Simulation summary

We ran SevenNet-0 (machine-learned potential) on Mg3S2Te (P3m1) and found that its enthalpy of formation is -1.2 eV per atom.
When SnGeS3Se (P1, No. 1) (-1.5% isotropic strain within the (001) plane) is calculated with rSCAN, the energy relative to the unstrained structure is 0.474 meV/atom and the direction-averaged in-plane stress σ_ip (positive for tension) is -0.164 GPa.
When Ag4HfSe2S2 (P-421m, No. 113) is calculated with PBEsol, the electron effective mass is 0.26 m_0.
When Zn2SnGeO6 (R3, No. 146) ((10-10)-plane biaxial strain: +3%, cell clamped out of plane) is calculated with revPBE+D3(BJ), the calculated band-gap energy is 0.8 eV.
We ran MACE-MPA-0 (machine-learned potential) on PdNiSi4 (R-3m, No. 166) (remark: doubtful: it relaxed to a cell whose proportions differ from the given one's by over 8%) and found that its atomic volume is 15 Å3/atom.
When InGaAlN3 (Imm2) (+2.4% biaxial strain in the (001) plane) is calculated with HSE06@PBE, the calculated band-gap energy is 2.3 eV.
We ran PBE on Ta3W4Ag (Pm) (at 15 GPa) and found that its density of states within about 0.2 eV of the Fermi energy is 0.673 states/eV per atom.
We ran PBE on Nd2SbO2 (I4/mmm, No. 139) (+2% isotropic strain within the (110) plane) and found that its net magnetization is 1.2 μB/atom.
When BaSrNb2O6 (R-3m, No. 166) (lattice parameters set to BaSrTi2O6 values) is calculated with HSE03, the calculated band-gap energy is 0.0 eV.
Experiment gives unstrained MgTe (F-43m) a band gap of 3.5 eV (quoted in the Experimental column of Table 1). When rock-salt magnesium telluride (+2% axial strain along [111] at fixed cross-section) is calculated with PBE+D3(BJ), the calculated lowest direct band-gap energy E_dir is 2.218 eV.
We ran HSE06@PBE on SrCdF4 (R-3m) and found that its calculated band-gap energy is 6.3 eV.
When lutetium orthoaluminate (C2/m, No. 12) is calculated with MACE-MPA-0+D3(BJ) (machine-learned potential), the enthalpy of formation is -3.5 eV per atom.